{"compound": "tetragonal MgBeGe₂As₄", "space_group": "I4̄", "method": "PET-OMAD-S (machine-learned potential)", "arithmetic mean of the Voigt and Reuss shear moduli [GPa]": 30.71, "Young's modulus (Voigt–Reuss–Hill average) [GPa]": 78.96, "stiffness matrix element C11 [GPa]": 88.18, "stiffness matrix element C12 [GPa]": 47.73, "stiffness matrix element C13 [GPa]": 47.49, "stiffness matrix element C33 [GPa]": 90.85}
{"compound": "orthorhombic Sr₂ZnPAs", "space_group": "Cmc2₁", "method": "DFT (PBEsol)", "transverse acoustic velocity vT in polycrystalline form [km/s]": 2.591, "Debye temperature (elastic) [K]": 291.4}
{"compound": "trigonal MgYAu₂Cd₂", "space_group": "P3̄m1", "system": "+1.5% (0001) biaxial strain, out-of-plane dimension fixed", "method": "HSE12", "remark": "without LO-TO splitting", "highest-frequency Γ mode without LO–TO splitting [1/cm]": 226}
{"compound": "triclinic ordered Zn₀.₅Hg₁.₅WO₄", "space_group": "P1", "method": "MACE-MPA-0+D3(BJ) (machine-learned potential)", "transverse acoustic velocity vT in polycrystalline form [km/s]": 1.467, "Debye temperature (elastic) [K]": 193.6}
{"compound": "monoclinic Sr₆SeTe₃S₂", "space_group": "C2", "method": "DFT (PBEsol)", "mean bond length between the Sr site and its 6 nearest neighbours [Å]": 3.171}
{"compound": "hcp rhenium", "space_group": "P6₃/mmc", "method": "DFT (r2SCAN)", "volume per atom [Å³/atom]": 15, "measured": "volume 14.71 Å³/atom (diffraction)"}
{"compound": "tetragonal LaGe₂NbO₈", "space_group": "I4̄", "method": "DFT (PBEsol)", "incompressibility [GPa]": 186}
{"compound": "tetragonal Hf₂Pt₂TlSb", "space_group": "I4̄2d", "method": "mTASK", "calculated energy band gap [eV]": 1.1}